{"formula": "cubic perovskite AlYO3", "sg": "Pm-3m", "xc": "DFT (r2SCAN)", "longitudinal speed of sound in a polycrystal [km/s]": 8.854, "transverse speed of sound in a polycrystal [km/s]": 5.321, "elastic Debye temperature [K]": 813.9, "experimental value": "AlYO3 (Pnma): longitudinal speed of sound = 8.13 km/s (at room temperature, from the elastic moduli and density); AlYO3 (perovskite structure, Pnma): transverse speed of sound = 4.57 km/s (polycrystal)"}